Calculated properties

Co<sub>2</sub>PtNi<sub>2</sub> intermetallic in C2/m was studied in GGA-PBEsol, where its volume per atom equals 11.4 Å^3/atom.
Within HSE, SrAu<sub>2</sub>SiS<sub>3</sub>Se in P1 is found to have a volume per atom of 25.7 Å^3/atom.
Within r2SCAN+SOC, Mg<sub>3</sub>Hg<sub>3</sub>S<sub>4</sub>Te<sub>2</sub> in P3m1 is found to have a volume per atom of 27.6 Å^3/atom.
WMoO<sub>6</sub> (tungsten molybdenum oxide) in R3m was studied in mBEEF, where its volume per atom equals 14.2 Å^3/atom.
W<sub>2</sub>SnS<sub>3</sub>Se<sub>3</sub> in Cm (+0.8% equibiaxial strain in (001)) was studied in r2SCAN+D3(BJ), where its volume per atom equals 21.2 Å^3/atom.
SrMgCuZn intermetallic in R3m was studied in AM05, where its volume per atom equals 23.8 Å^3/atom.
Within DFT-LDA, SrAu<sub>2</sub>Te<sub>2</sub> (strontium gold telluride) in I4/mmm is found to have a volume per atom of 25.4 Å^3/atom.
CdZn3S4 in P-4m2 was studied in GGA-PBEsol, where its volume per atom equals 20.5 Å^3/atom.
Within bond-order (force field), CdZn<sub>4</sub>Te<sub>5</sub> (cadmium zinc telluride) in P3m1 is found to have a volume per atom of 28.6 Å^3/atom.
beta-Si<sub>3</sub>N<sub>4</sub> (+1.5% equibiaxial strain in (0001)) was studied in TM, where its volume per atom equals 10.7 Å^3/atom. Experimentally, unstrained Si3N4 (P63/m) has a volume of 10.39 Å³/atom (200 K, diffraction).
In<sub>4</sub>NPAs<sub>2</sub> in R3m (uniaxially strained by +2% along [1-100]) was studied in DFT-LDA, where its volume per atom equals 23.8 Å^3/atom.
Within HSE, PbHgTe<sub>2</sub> (lead mercury telluride) in Pmn2<sub>1</sub> (at a pressure of 1 GPa) is found to have a volume per atom of 33.0 Å^3/atom.